DFT results

| Compound | Symmetry | Case | experiment | Method | Magnetization M [μB per atom] |
|---|---|---|---|---|---|
| Heusler GaCo₂Fe | - | +2.4% (001) biaxial strain | unstrained GaCo2Fe (Fm-3m): saturation moment per atom = 1.292 μB | rSCAN | 1.32 |
| TiMo2SnS8 | P2/m | - | - | HSE06+D3(BJ) | 0.33 |